Simulation summary

Q: What does rigid-ion Morse (force field) give for hexagonal BaTiO3 (P63/mmc) (-2% uniaxial strain along [1-100])?
A: The mean atomic volume is 13 Å3/atom.
In experiments on unstrained BaTiO3 (P63/mmc), the volume is 13.21 Å³/atom (296 K, diffraction).

Q: What does AM05 give for Ag2MnN2 (P-3m1, #164)?
A: The mean atomic volume is 12 Å3/atom.

Task: estimate the rVV10 result for CuO (cupric oxide) (Cmce, #64).
Answer: formation enthalpy -0.6 eV atom⁻¹
Experiment gives CuO (C2/c) a formation enthalpy of -157 kJ/mol, or -0.814 eV/atom (298 K).

Task: estimate the LAK result for BiPO4 (bismuth phosphate) (Cmcm, #63).
Answer: formation enthalpy -2.2 eV atom⁻¹
As measured, BiPO4 (monoclinic, P21/c) has a formation enthalpy of -1173 kJ/mol.

Task: estimate the SevenNet-l3i5 (machine-learned potential) result for ScIn2AlO6 (R3, #146).
Answer: C44 70.41 GPa, Voigt-Reuss-Hill Poisson ratio ν_VRH 0.310, isotropic aggregate V_P 6.876 km/s, transverse wave speed c_T in a polycrystalline solid 3.609 km/s and Θ_D (elastic) 529.7 K

Q: What does PET-OMat-S (machine-learned potential) give for a two-dimensional (2D) nanosheet of SnHgSeTe (biaxial in-plane strain ε = +2.25%)?
A: The strain energy is 5.296 meV atom⁻¹ and the average in-plane stress σ_2D (+ tensile, − compressive) is 0.858 N/m.

Q: What does revPBE+D3(BJ) give for Li3Pb (Fm-3m) (on the lattice of Li3Ge)?
A: The C44 is 55.58 GPa, the Voigt-Reuss-Hill Poisson ratio ν_VRH is 0.289, the isotropic aggregate V_P is 4.093 km/s, the transverse wave speed c_T in a polycrystalline solid is 2.230 km/s and the Θ_D (elastic) is 313.2 K.

Task: estimate the PBEsol result for antifluorite dirhodium phosphide (lattice parameters set to Rh2As values).
Answer: D(E) averaged from about 0.2 eV below to about 0.2 eV above E_F 0.373 states/eV per atom, average electron speed at the Fermi level 7.544 10⁵ m/s, G_Hill 60.51 GPa, Young's modulus (Voigt–Reuss–Hill average) 159.6 GPa, C11 337.6 GPa and C12 51.65 GPa

Task: estimate the MACE-MPA-0 (machine-learned potential) result for La2AsO2 (I4/mmm) (remark: without LO-TO splitting).
Answer: maximum zone-center phonon frequency (no LO-TO splitting) 451 cm⁻¹

Task: estimate the HSE06@PBE result for In3Al2GaP3As3 (Cm, #8) (-1% uniaxial strain parallel to [001]).
Answer: calculated minimum vertical band gap 1.796 eV

Task: estimate the PBEsol result for ordered Hf0.8Zr0.2C (R-3m, #166) ((0001) biaxial strain, ε = -2%).
Answer: D(E) averaged from about 0.2 eV below to about 0.2 eV above E_F 0.145 states/eV per atom

Q: What does PBEsol give for InBN2 (R3, #146) (lattice parameters set to ScBN2 values)?
A: The mean nearest-neighbor separation is 1.603 Å and the average distance from the In site to its first coordination shell is 2.230 Å.

Task: estimate the PBEsol result for ordered Hf0.75Zr0.25O2 (P-4m2, #115) ((110) biaxial strain, ε = +1.6%) (remark: doubtful).
Answer: harmonic average of the effective mass of holes over crystal directions 1.149 m_0

Task: estimate the r²SCAN result for W2Mn3Si (P6_3/mmc, #194) (magnetic ordering: ferromagnetic) (remark: doubtful: it includes the strain energy of another functional's geometry).
Answer: formation enthalpy -0.1 eV atom⁻¹

Q: What does SCAN give for Pd6GeSi2 (P-6, #174) (+2% uniaxial strain parallel to [0001]) (remark: doubtful: the k-mesh, or the interpolation on it, may be too coarse)?
A: The D(E) averaged from about 0.2 eV below to about 0.2 eV above E_F is 0.200 states/eV per atom.

Task: estimate the PBEsol result for Sn5S2Se2Te (Imm2, #44) ((010) biaxial strain, ε = -0.75%).
Answer: strain energy 1.350 meV atom⁻¹ and mean biaxial stress (tension positive) -1.116 GPa